Simulation summary

| formula | symmetry | case | experiment | functional | remark | theoretical electronic band gap [eV] |
|---|---|---|---|---|---|---|
| GaAl3N3Sb | No. 156 | - | - | HISS+SOC | - | 0.00 |
| Ni3PdC | No. 221 | - | - | HSE06 | - | 0.00 |
| rock-salt SrO | Fm-3m | +1.2% shear strain between [001] and [110] | unstrained SrO (Fm-3m): band gap 5.7 eV | GLLB-SC | - | 6.95 |
| W2OF8 | No. 12 | - | - | r2SCAN+rVV10 | doubtful: the cells may be in different spin or electronic states, so their differences needn't come from the stated change | 0.18 |
| Au5BiF8 | C2/m | - | - | HSE12s+SOC | - | 1.49 |
| γ-MoNi3 | - | - | - | HSE06 | - | 0.00 |
| Re3Si4 | No. 139 | - | - | r2SCAN-L | - | 0.00 |
| MgCd4Te2S3 | No. 8 | - | - | r2SCAN+D3(BJ) | - | 1.21 |
| Na2Bi2O2SSe | No. 99 | under uniaxial strain of -0.75% in the [001] direction | - | DD-RSH-CAM | - | 1.91 |
| Hf3TaCN3 | No. 47 | - | - | HSE06 | - | 0.00 |
| In2Al3N5 | No. 160 | under biaxial strain of +2% in the (0001) plane | - | r2SCAN+D3(BJ) | - | 1.47 |
| MgCd2Zn3O6 | No. 156 | - | - | HSE06 | - | 1.50 |